When the neutral boron interstitial (B<sub>i</sub>) in Ti<sub>3</sub>Te [Pm-3n] (Ti-rich case, periodic cell with 32 atoms) is calculated with r²SCAN+SOC (remark: doubtful: it includes the strain energy of another functional's geometry), the formation energy E<sub>f</sub> is 1.77 eV.

When the V<sub>7</sub>Ge(1 0 0) surface [I4/mmm] (6.3-Å-thick slab) is calculated with HSE06 hybrid DFT, the work function Φ is 4.62 eV.

We ran DFT-LDA on a neutral vanadium vacancy (Vac<sub>V</sub>) (next to 2 Al and 6 V) in V<sub>7</sub>Al [Cmmm] (32-site supercell) and found that its DOS within ~0.4 eV of E<sub>F</sub> is 1.284 states/eV per atom.

We ran BEEF-vdW on WIr [Cmmm] and found that its cell volume per atom is 15.4 Å^3/atom. As measured, WIr (Pmma) has a volume of 14.78 Å³/atom (diffraction).